Calculated properties

With DFT-PBEsol, we obtain for Ga7Te10 (R32) (at 6 GPa) an average electron effective mass of 0.27 m_e. With GFN1-xTB (tight binding), we obtain for CSi3 (Cmcm) a bulk modulus B of 130 GPa. With PET-MAD-S 1.6 (machine-learned potential), we obtain for Sc2AlN3 (I4/mmm) an enthalpy of formation of -1.9 eV per atom. Calculations on Zn2InAl3O8 (R-3m) with DFT-PBEsol yield an average volume per atom of 10 A^3/atom. With r2SCAN+D3(BJ), we obtain for gamma-Si3N4 (Fd-3m) (-1.5% biaxial strain in the (001) plane) a strain energy per atom of 7.736 meV atom⁻¹ and an avg. in-plane stress (+ = tension) of -10.20 GPa. Calculations on Mg2SnGeN4 (Pc) (+1.5% biaxial strain in the (100) plane) with DFT-PBE yield an average volume per atom of 13 A^3/atom. With DFT-PBE, we obtain for Pb2FeTaO6 (P4/mmm) (-2% biaxial strain in the (100) plane) an electronic density of states near the Fermi level (within about 0.2 eV) of 0.295 states/eV per atom, a spin polarization around the Fermi energy of -47.59 %, a maximum site-projected spin moment of 3.385 μ_B, a strain energy per atom of 9.888 meV atom⁻¹ and an avg. in-plane stress (+ = tension) of -5.854 GPa. Experimentally, unstrained Pb2FeTaO6 (alloy, R3m) has an ordered moment of 3.08 μB (for Fe, 10 K, neutron powder diffraction). With DFT-PBEsol, we obtain for PbMg2SeTe2 (Cm) (remark: without LO-TO splitting) a highest optical phonon frequency at Γ of 282 cm-1. Calculations on In3GaAs3Sb (Pm) with DFT-PBEsol yield a mass density of 5.578 g/cc, an avg. NN distance rNN of 2.579 Å, a lattice parameter a of 7.461 Å, a unit cell dimension b of 4.301 Å, a lattice constant c of 7.481 Å and a β angle of the conventional unit cell of 109.4 deg. With DFT (LDA), we obtain for Sc2InGaN4 (P2/m) a calculated E_gap of 1.5 eV. With MACE-MPA-0 (machine-learned potential), we obtain for Sc5InN6 (P2/m) a bulk modulus B of 188 GPa. With DFT-PBEsol, we obtain for w-AlN (-2.25% uniaxial strain along [11-20]) a calculated E_gap of 4.2 eV. Experimentally, unstrained AlN (adamantine, P63mc) has a band gap of 6.2 eV (300 K). Calculations on Pb4SnS3Se2 (I4mm) with PET-OMat-S (machine-learned potential) yield an enthalpy of formation of -0.5 eV per atom. With DFT-PBEsol, we obtain for a sheet of GeSc2Te4 (+1.6% uniaxial strain along a shortest lattice vector) an ionisation energy of 5.3 eV. Calculations on CuSe (P42/mmc) with DFT-PBEsol (remark: without LO-TO splitting) yield a highest optical phonon frequency at Γ of 254 cm-1. In experiments on CuSe (hexagonal CuSe, P63/mmc), the highest zone-centre phonon is 262 cm⁻¹ (powder, micro-Raman spectroscopy). With DFT-PBE, we obtain for AgInSn (Cm) (-1% biaxial strain in the (010) plane) a lattice parameter a of 11.01 Å, a unit cell dimension b of 4.302 Å, a lattice constant c of 3.097 Å, a mass density of 8.002 g/cc, an avg. NN distance rNN of 3.091 Å and a minimum first-shell distance around Ag of 3.087 Å. Calculations on 10H-ZnS (-1.5% uniaxial strain along [11-20], other dimensions held) with DFT (LDA) yield an average electron effective mass of 0.16 m_e. In experiments on unstrained ZnS (hexagonal (C6v)), the electron mass is 0.28 m_e (single crystal). Calculations on Ti4SSe6Te (P3m1) with PBEsol+SOC yield an electronic density of states near the Fermi level (within about 0.4 eV) of 0.379 states/eV per atom. Calculations on a 2D form of GeSe2 with DFT-PBEsol yield a vacuum work function of 5.5 eV. With HSE06@PBE, we obtain for Hf2ZrSnO8 (P1) a calculated E_gap of 5.2 eV. With r2SCAN+D3(BJ), we obtain for CdI2-type PtSe2 (+3% biaxial strain in the (0001) plane) an average volume per atom of 21 A^3/atom. When unstrained PtSe2 (P-3m1) is measured, the volume is 20.18 Å³/atom (diffraction). With DFT-PBE, we obtain for GaAlO3 (Pm-3m) an enthalpy of formation of -1.6 eV per atom. With DFT-PBEsol, we obtain for Al2AsSb (Pmn21) (-4.5% uniaxial strain along [010], other dimensions held) an average electron effective mass of 0.32 m_e. Calculations on Al2Cu (P4/mmm) with DFT-PBEsol yield an electronic density of states near the Fermi level (within about 0.2 eV) of 0.288 states/eV per atom, a mean Fermi velocity ⟨vF⟩ of 10.84 10⁵ m/s and an energy relative to the C2/m phase of 40.05 meV atom⁻¹. With revPBE+D3(BJ), we obtain for InTe (P63/mmc) (remark: without LO-TO splitting) a highest optical phonon frequency at Γ of 212 cm-1. With DFT-PBEsol, we obtain for fluorite-type NiSi2 (-2.25% uniaxial strain along [110]) (remark: without LO-TO splitting) a highest optical phonon frequency at Γ of 359 cm-1. With PET-OMat-S (machine-learned potential), we obtain for rock-salt GeSe (Fm-3m) an average volume per atom of 23 A^3/atom. Experiment gives GeSe (Pnma) a volume of 22.57 Å³/atom (diffraction). With MACE-MPA-0 (machine-learned potential), we obtain for MgSiO3 (C2/m) (remark: without LO-TO splitting) a highest optical phonon frequency at Γ of 951 cm-1. As measured, MgSiO3 (R-3) has a highest zone-centre phonon of 802 cm⁻¹ (powder, 293 K, Raman spectroscopy). Calculations on zinc-blende InAs (+1% uniaxial strain along [001]) with DFT-r2SCAN yield an average volume per atom of 29 A^3/atom. Measurements on unstrained InAs (F-43m) find a volume of 27.79 Å³/atom (diffraction). Calculations on a sheet of InSe with DFT-HSE06 yield a calculated E_gap of 2.2 eV. With PBEsol+U, we obtain for Na2AuCuO4 (Amm2) (remark: doubtful: the gap is so narrow that the bands may be inverted) a directionally averaged hole effective mass (harmonic mean) of 1.988 m_e. Calculations on ScGaN2 (P4/mmm) with DFT (LDA) yield an average volume per atom of 10 A^3/atom.